Computed values

[RPBE] CoFe in Pm-3m, +3% uniaxial strain along [111], other dimensions held: density of electronic states g(E) within roughly 0.2 eV on either side of the Fermi level = 0.628 states/eV per atom, spin polarization near the Fermi level = -53.49 %, largest local spin magnetic moment μ_spin = 2.917 μ_B [measured: unstrained CoFe (ordered CsCl type, Pm-3m): ordered moment = 3.05 μB (for Fe, approximate)]
[DFT (r2SCAN)] tetragonal Cu3Au5 in I4/mmm, -2.4% uniaxial strain along [110]: density of electronic states g(E) within roughly 0.2 eV on either side of the Fermi level = 0.276 states/eV per atom, strain energy = 2.099 meV/atom, longitudinal stress in uniaxial tension (+) or compression (−) = -1.540 GPa
[DFT-PBEsol] orthorhombic VOTe in Pmn21, on the lattice of TaOTe: density of electronic states g(E) within roughly 0.2 eV on either side of the Fermi level = 0.604 states/eV per atom, spin polarization near the Fermi level = 70.36 %, largest local spin magnetic moment μ_spin = 1.232 μ_B
[DFT-PBEsol] B4N3As in Pmm2, -0.5% biaxial strain in the (100) plane: density of electronic states g(E) within roughly 0.2 eV on either side of the Fermi level = 0.041 states/eV per atom, strain energy = 0.979 meV/atom, half-trace of the in-plane stress tensor (compression negative) = -3.498 GPa
[revPBE] WAl2 in Fm-3m: density of electronic states g(E) within roughly 0.2 eV on either side of the Fermi level = 1.176 states/eV per atom, mean Fermi speed = 3.680 10⁵ m/s
[DFT-PBE] orthorhombic TaNbN2 in Pmmn: density of electronic states g(E) within roughly 0.2 eV on either side of the Fermi level = 0.429 states/eV per atom
[DFT-PBEsol] monoclinic ZrNiGeSi in Pm: density of electronic states g(E) within roughly 0.2 eV on either side of the Fermi level = 0.550 states/eV per atom
[DFT-PBEsol] hexagonal ThZn2 in P6/mmm, +3.6% shear strain between [1-100] and [11-20]: density of electronic states g(E) within roughly 0.2 eV on either side of the Fermi level = 0.981 states/eV per atom, mean Fermi speed = 3.645 10⁵ m/s, strain energy = 4.463 meV/atom, shear component of the stress tensor = 1.958 GPa
[GFN1-xTB (tight binding)] trigonal Si2CGe in P3m1, +2.4% uniaxial strain along [11-20]: density of electronic states g(E) within roughly 0.2 eV on either side of the Fermi level = 0.057 states/eV per atom, strain energy = 4.345 meV/atom, longitudinal stress in uniaxial tension (+) or compression (−) = 3.513 GPa
[DFT-PBE] monoclinic PdNiGe2 in P21/m, -1% biaxial strain in the (001) plane: density of electronic states g(E) within roughly 0.2 eV on either side of the Fermi level = 0.377 states/eV per atom, strain energy = 1.710 meV/atom, half-trace of the in-plane stress tensor (compression negative) = -1.703 GPa
[DFT-PBE] tetragonal Sr2TiRuO6 in I4/m, +1.5% uniaxial strain along [001]: density of electronic states g(E) within roughly 0.2 eV on either side of the Fermi level = 0.249 states/eV per atom, spin polarization near the Fermi level = -72.53 %, largest local spin magnetic moment μ_spin = 1.292 μ_B
[PBE+D3(BJ)] tetragonal AuBiO2 in P4mm (remark: doubtful): density of electronic states g(E) within roughly 0.2 eV on either side of the Fermi level = 0.120 states/eV per atom
[PBE+D3(BJ)] trigonal TaReS3Se in P3m1: density of electronic states g(E) within roughly 0.2 eV on either side of the Fermi level = 0.704 states/eV per atom, spin polarization near the Fermi level = 10.94 %, largest local spin magnetic moment μ_spin = 0.209 μ_B
[WC] VNbCN in P-6m2: density of electronic states g(E) within roughly 0.2 eV on either side of the Fermi level = 0.536 states/eV per atom, mean Fermi speed = 4.507 10⁵ m/s
[revPBE] Ni2In-type Co2Ge: density of electronic states g(E) within roughly 0.2 eV on either side of the Fermi level = 1.009 states/eV per atom
[DFT-PBEsol] orthorhombic W3Mo2 in Fmmm, -3.6% biaxial strain in the (100) plane, other dimensions held: density of electronic states g(E) within roughly 0.2 eV on either side of the Fermi level = 0.499 states/eV per atom, strain energy = 101.8 meV/atom, half-trace of the in-plane stress tensor (compression negative) = -31.02 GPa
[DFT-PBEsol] cubic perovskite SrCoO3 in Pm-3m, -0.5% biaxial strain in the (001) plane: density of electronic states g(E) within roughly 0.2 eV on either side of the Fermi level = 0.665 states/eV per atom, spin polarization near the Fermi level = -74.66 %, largest local spin magnetic moment μ_spin = 1.767 μ_B, strain energy = 0.490 meV/atom, half-trace of the in-plane stress tensor (compression negative) = -1.272 GPa [measured: SrCoO3 (cubic perovskite, Pm-3m): ordered moment = 2.5 μB (single crystal, for Co, high-pressure synthesis)]
[DFT (LDA)] cubic FeTe in Fm-3m (remark: not the ground state): density of electronic states g(E) within roughly 0.2 eV on either side of the Fermi level = 2.148 states/eV per atom, mean Fermi speed = 2.309 10⁵ m/s, spin polarization near the Fermi level = -73.29 %, largest local spin magnetic moment μ_spin = 2.289 μ_B, ΔE relative to P63/mmc = 380.7 meV/atom [measured: FeTe (P4/nmm): ordered moment = 2.3 μB (for Fe, approximate)]
[DFT (r2SCAN)] CoAuSi2 in Pmn21: density of electronic states g(E) within roughly 0.2 eV on either side of the Fermi level = 0.328 states/eV per atom
[DFT-PBEsol] orthorhombic Ni2CuSn in Ama2, -0.5% biaxial strain in the (001) plane: density of electronic states g(E) within roughly 0.2 eV on either side of the Fermi level = 0.575 states/eV per atom, strain energy = 0.453 meV/atom, half-trace of the in-plane stress tensor (compression negative) = -1.276 GPa
[DFT-PBE] monoclinic GeSi4C5 in Cm, +4.5% biaxial strain in the (100) plane: density of electronic states g(E) within roughly 0.2 eV on either side of the Fermi level = 0.084 states/eV per atom
[DFT (r2SCAN)] hexagonal V2CP in P63/mmc, on the lattice of Nb2CP: density of electronic states g(E) within roughly 0.2 eV on either side of the Fermi level = 0.602 states/eV per atom
[DFT-PBE] rock-salt TaC in Fm-3m, at 10 GPa: density of electronic states g(E) within roughly 0.2 eV on either side of the Fermi level = 0.311 states/eV per atom, mean Fermi speed = 9.700 10⁵ m/s, orientationally averaged unscreened plasma frequency = 8.357 eV, orientationally averaged ρλ figure of merit = 6.913 10⁻¹⁶ Ω m² [measured: TaC (Fm-3m) at ambient pressure: plasma energy = 7.9 eV (fit to optical phase data)]
[DFT-PBEsol] rhombohedral Nb2W2Mo3 in R3m: density of electronic states g(E) within roughly 0.2 eV on either side of the Fermi level = 0.804 states/eV per atom